First-principles data

1. BaZn (space group R-3m): r2SCAN meta-GGA phonon resistivity ρph perpendicular to c at room temperature 43.31 μΩ·cm, phonon-limited electrical resistivity ρc at room temperature 93.58 μΩ·cm, EPC constant λ 0.314, mean free path le of conduction electrons at room temperature 6.734 nm
2. hafnium titanium sulfide (HfTi2S6) (space group P-31m): rVV10 wavenumber of the lowest-lying optical phonon at the Brillouin zone centre (negative if imaginary) 44.66 cm^-1
3. intermetallic LaHf2Cd3In6 (space group C2/m): MACE-MPA-0 (machine-learned potential) wavenumber of the lowest-lying optical phonon at the Brillouin zone centre (negative if imaginary) 51.91 cm^-1
4. ordered In0.5Al0.5P0.5As0.5 (space group R3m), pressurized to 3 GPa: r2SCAN meta-GGA lattice parameter a 4.044 Å, lattice constant c 19.77 Å, calculated density 4.408 g/cc, avg. NN distance rNN 2.403 Å, distance from phosphorus to the closest atom in its first coordination shell 2.329 Å, maximum first-shell bond length around phosphorus 2.501 Å
5. potassium cadmium indium telluride (KCd2InTe4) (space group I-42m): GGA-PBEsol heat of formation -0.43 eV per atom
6. MgZnO2 (space group P4/nmm), at 4.5 GPa: GGA-PBEsol (remark: doubtful: two programs disagree under PBEsol) c-axis component of the lattice thermal conductivity tensor at room temperature 13.20 W/mK
7. KMgCuSe2 (space group P2/c), at 4 GPa: GGA-PBEsol (remark: without LO-TO splitting) top zone-centre optical mode 382 cm^-1
8. intermetallic VNiGa2 (space group P4/mmm): GGA-PBEsol Debye temperature from elastic constants 400.1 K
9. ordered Ge0.5Si3.5C (space group R3m): HSE12s cell volume per atom 16.2 Å^3/atom
10. TaVSn (space group Imma): rVV10 average DOS within approximately ±0.2 eV of the Fermi level 0.780 states/eV per atom
11. NbRuRhCu (space group Pmmm): r2SCAN meta-GGA cell volume per atom 14.0 Å^3/atom
12. ordered Ge0.25Si0.75 (space group Cmcm), -1.5% (001) biaxial strain: r2SCAN0 calculated minimum vertical band gap 1.713 eV
13. full-Heusler Co2MnGa, +2% (111) biaxial strain, out-of-plane dimension fixed: HSE06 hybrid DFT calculated band gap Eg 0.00 eV [experiment: unstrained Co2MnGa (Fm-3m): band gap = 0 eV (a metal, no gap)]
14. boron antimonide (space group R-3m): r2SCAN+D3(BJ) cell volume per atom 18.3 Å^3/atom
15. yttrium scandium indium nitride (YScInN3) (space group P3m1), -0.75% (10-10) biaxial strain: r2SCAN meta-GGA energy difference ΔE with respect to the unstrained lattice 1.887 meV/atom, average in-plane stress (σxx + σyy)/2 (tensile > 0) -2.976 GPa
16. Ti4AlBi (space group C2/m): PET-OMAD-S (machine-learned potential) maximum zone-centre vibrational frequency of the computational cell 302.8 cm^-1